PBEsol predicts that orthorhombic WTi3 in Cmcm, #63 has a cell volume per atom of 16.0 A^3/atom.
r²SCAN+D3(BJ)-ATM gives trigonal InAg3Mg2 in P-3m1, #164 a cell volume per atom of 18.2 A^3/atom.
HSE06 gives tetragonal NbNaK2Se4 in I-42m, #121 a cell volume per atom of 30.6 A^3/atom.
PET-OMat-S (machine-learned potential) predicts that monoclinic AuPdV in C2/c, #15 has a cell volume per atom of 15.2 A^3/atom.
BLYP predicts that monoclinic ordered Si0.375Ge0.625 in Cm, #8 has a cell volume per atom of 24.0 A^3/atom.
r²SCAN gives Ba2MgH6 in P-3m1 a cell volume per atom of 14.0 A^3/atom.
PBEsol predicts that cubic InCuAgSc in F-43m, #216 has a cell volume per atom of 17.3 A^3/atom.
PBEsol gives monoclinic SnPtPd in P21/m, #11 a cell volume per atom of 17.1 A^3/atom.
PET-OMat-S (machine-learned potential) gives cubic AgMgP in F-43m, #216 a cell volume per atom of 19.2 A^3/atom.
MACE-MPA-0 (machine-learned potential) gives orthorhombic ordered Ba0.5Sr0.5Ga2Te4 in C222, #21 a cell volume per atom of 35.6 A^3/atom.
PBEsol gives tetragonal Pt4Ir3CoSi4 in I-42m, #121 a cell volume per atom of 14.2 A^3/atom.
PET-OMat-S (machine-learned potential) predicts that monoclinic Al2CoPt2Pd4 in Cm, #8 has a cell volume per atom of 14.5 A^3/atom.
r²SCAN predicts that InSn2Sb in I-42d has a cell volume per atom of 35.8 A^3/atom.
MACE-MPA-0 (machine-learned potential) gives rhombohedral ZrBi3Ag3S8 in R-3m, #166 a cell volume per atom of 23.7 A^3/atom.
r²SCAN gives Zn3AlGa4 in R-3m a cell volume per atom of 16.2 A^3/atom.
HISS gives Mn2PtCu in F222 (remark: not the ground state) a cell volume per atom of 15.1 A^3/atom.
r²SCAN gives orthorhombic CuSr2SO2 in Immm, #71 a cell volume per atom of 18.0 A^3/atom.
PBEsol predicts that BaSrCuO3 in C2/c (remark: doubtful: it relaxed to a cell whose proportions differ from the given one's by over 8%) has a cell volume per atom of 15.5 A^3/atom.
PBEsol gives tetragonal Zn2AgBO4 in I-42m, #121 a cell volume per atom of 10.4 A^3/atom.
PBEsol+D3(BJ) gives tetragonal GaKTe2 in I-42d, #122 (remark: doubtful: it relaxed to a cell whose proportions differ from the given one's by over 8%) a cell volume per atom of 32.5 A^3/atom.
PBEsol gives tetragonal Cu2Pd5Sb in I4/mmm, #139 a cell volume per atom of 14.4 A^3/atom.
r²SCAN predicts that hexagonal Ni6MgGe6 in P6/mmm, #191 has a cell volume per atom of 13.2 A^3/atom.
MS-PBEl gives cubic niobium monoboride in Fm-3m, #225 a cell volume per atom of 12.2 A^3/atom. Experiment gives NbB (Cmcm) a volume of 11.39 Å³/atom (diffraction).
HSE06 gives cubic calcium metagermanate perovskite a cell volume per atom of 10.4 A^3/atom. As measured, CaGeO3 (Pnma) has a volume of 10.32 Å³/atom (diffraction).
PET-OMAD-S (machine-learned potential) gives Pb4Sn4Se2Te3S3 in C2/m a cell volume per atom of 28.2 A^3/atom.
N12 gives SrPbTe2 in P-31m a cell volume per atom of 35.9 A^3/atom.
HSE06 gives Ba8Sb3AsH4 in I4mm a cell volume per atom of 31.2 A^3/atom.
vdW-DF3-opt2 gives monoclinic ordered Zr0.5Ti0.5Ag4 in C2/m, #12 a cell volume per atom of 17.4 A^3/atom.
MEAM (force field) predicts that tetragonal Cu4Ni5 in I4/mmm, #139 has a cell volume per atom of 11.3 A^3/atom.
r²SCAN gives tetragonal MoVTa in P4/nmm, #129 a cell volume per atom of 15.6 A^3/atom.
PET-OMat-S (machine-learned potential) gives orthorhombic FeZrH in Pmma, #51 a cell volume per atom of 11.5 A^3/atom.
r²SCAN predicts that orthorhombic ordered CdSe0.4Te0.6 in Imm2, #44 has a cell volume per atom of 32.6 A^3/atom.